LaY4Al2 (R-3m) / r2SCAN+SOC / V/N: 28.5 Å³ per atom
Li2ZnSiSeSTe2 (P1) / PET-MAD-S 1.6+D3(BJ) (machine-learned potential) / V/N: 23.8 Å³ per atom
Fe14CoNi (I4/mmm) / SevenNet-0 (machine-learned potential) / V/N: 11.5 Å³ per atom
AgCuCdSnSe4 (C2) / MACE-MPA-0 (machine-learned potential) / V/N: 27.1 Å³ per atom
NbCoPtAl (F222) / PBEsol / V/N: 14.2 Å³ per atom
PtGaSi (P4/nmm) / r2SCAN+rVV10 / V/N: 16.5 Å³ per atom
Sr2Ca2MgZn3 (Fmmm) / PBEsol / V/N: 27.3 Å³ per atom
SiGe3S4Se4 (P1) / r2SCAN+D3(BJ) / V/N: 25.8 Å³ per atom
Cu2SiSe4 (I-42m) / PBEsol / V/N: 21.1 Å³ per atom
Ru2ZnO6 (P4_2/mnm) / PBEsol / V/N: 10.4 Å³ per atom
Cs3RbAu4O4 (Imm2) / r2SCAN / V/N: 26.3 Å³ per atom
FePtNi2 (Pm) / MACE-MPA-0 (machine-learned potential) / V/N: 12.6 Å³ per atom
ZrCl (P-3m1) / r2SCAN+D3(BJ) / V/N: 22.0 Å³ per atom; vs expt.: ZrCl (R-3m): volume 22.37 Å³/atom (diffraction)
Ti4SnTe8 (F-43m) / r2SCAN (remark: doubtful) / V/N: 29.3 Å³ per atom
Pd3NiSe8 (C2/m) / rVV10 / V/N: 20.6 Å³ per atom
Co5Cu (P-6m2) / MACE-MPA-0 (machine-learned potential) / V/N: 11.1 Å³ per atom
Pb3SnTe4 (C2/m) / PBEsol / V/N: 32.6 Å³ per atom
Fe8Ga (Immm) / PBEsol / V/N: 11.0 Å³ per atom
Y6AsS5 (C2/m) / r2SCAN+SOC / V/N: 21.7 Å³ per atom
MgCdSSe (Pmn2_1) / r2SCAN+D3(BJ) / V/N: 25.2 Å³ per atom
SrCaO2 (I4_1/amd) / r2SCAN / V/N: 15.6 Å³ per atom
Cd6S5O (R3) / r2SCAN / V/N: 23.7 Å³ per atom
GdPd2Si (Pnma) / PBEsol / V/N: 17.3 Å³ per atom
AlIn3B4Sb6As2 (Cm) / r2SCAN+rVV10 / V/N: 23.8 Å³ per atom
La2Cu4GeP3 (P-4m2) / r2SCAN / V/N: 17.0 Å³ per atom
BaCaMo2O8 (I-4) / PET-OMAD-S (machine-learned potential) / V/N: 14.6 Å³ per atom
AlPS4 (C2/m) / PET-OMat-S+D3(BJ) (machine-learned potential) / V/N: 19.8 Å³ per atom; vs expt.: AlPS4 (P222): volume 23.99 Å³/atom (diffraction)
barytocalcite BaCaC2O6 / PBEsol / V/N: 13.1 Å³ per atom; vs expt.: volume 13.32 Å³/atom (diffraction)
Ca4ZnAl (P4/mmm) / PBEsol / V/N: 29.4 Å³ per atom
SrCa5Zn4Ga2 (P3m1) / MACE-MPA-0 (machine-learned potential) / V/N: 25.8 Å³ per atom
CrMnCoSi (F-43m) / PBEsol (remark: doubtful) / V/N: 10.9 Å³ per atom
Ta2CN (Cmc21) / r2SCAN / V/N: 11.1 Å³ per atom